Simulation summary

Ta14WSn (space group Cmmm) by r²SCAN → volume 18 Å³/atom
Cs2Mn(AsO4)(CO3) (space group P21/m) by r²SCAN+U → volume 19 Å³/atom
C9H7BrN2O4 (space group P21) by r²SCAN+rVV10 → volume 11 Å³/atom; vs observed: volume = 11.39 Å³/atom (296 K, diffraction)
ZrV2F8 (space group C2/m) by r²SCAN+U → volume 13 Å³/atom
Cr2Co3Ir3 (space group Amm2) by r²SCAN → volume 13 Å³/atom
RbGa2I8 (space group C2/m) by r²SCAN+rVV10 → volume 50 Å³/atom
LaMg4Pt (space group Pmma) by r²SCAN → volume 24 Å³/atom
A-site ordered spinel LiInCr4O8 by r²SCAN+U → volume 11 Å³/atom
CsRbSb2Se4 (space group C2) by r²SCAN+rVV10 → volume 38 Å³/atom
RbIn2NpCl6 (space group R3) by r²SCAN+U → volume 36 Å³/atom
Ba4CrNb3O12 (space group Im-3m) by r²SCAN+U → volume 13 Å³/atom
Rb3Ce3ThSe8 (space group R-3m) by r²SCAN+rVV10 → volume 35 Å³/atom
Cs2Ce(AsO4)2 (space group I41/amd) by r²SCAN → volume 19 Å³/atom
LaRhZnIn3 (space group Pmma) by r²SCAN → volume 22 Å³/atom
CaScHfPt2 (space group I-4m2) by r²SCAN → volume 22 Å³/atom
Sc3ZnAl (space group Cmcm) by r²SCAN → volume 20 Å³/atom
La2Pd3P (space group Fmmm) by r²SCAN → volume 22 Å³/atom
LaCrSi3 (space group P63/mmc) by r²SCAN → volume 18 Å³/atom
Y2Pt3Si5 (space group Ibam) by r²SCAN → volume 17 Å³/atom
Y5Pd4Ga (space group P4/mmm) by r²SCAN → volume 22 Å³/atom
Rb4NaNp3S8 (space group R-3m) by r²SCAN+rVV10 → volume 28 Å³/atom
CoRh (space group P-6m2) by r²SCAN → volume 13 Å³/atom
Mg6PdCu2 (space group Immm) by r²SCAN → volume 18 Å³/atom
V10Si6B (space group P-31m) by r²SCAN → volume 12 Å³/atom
TiPdZnAl (space group F-43m) by r²SCAN → volume 15 Å³/atom
Pd7In (space group Fm-3m) by r²SCAN → volume 15 Å³/atom
Ca4Ni2Ga3 (space group C2/m) by r²SCAN → volume 23 Å³/atom
BaAcFeO4 (space group I4mm) by r²SCAN+U → volume 15 Å³/atom
YPdPt2Si2 (space group P-3m1) by r²SCAN → volume 17 Å³/atom
Zn2PdO4 (space group P4122) by r²SCAN → volume 11 Å³/atom
NiCu6Zn (space group P4/mmm) by r²SCAN → volume 12 Å³/atom
Zn8Sb (space group I4/mmm) by r²SCAN → volume 16 Å³/atom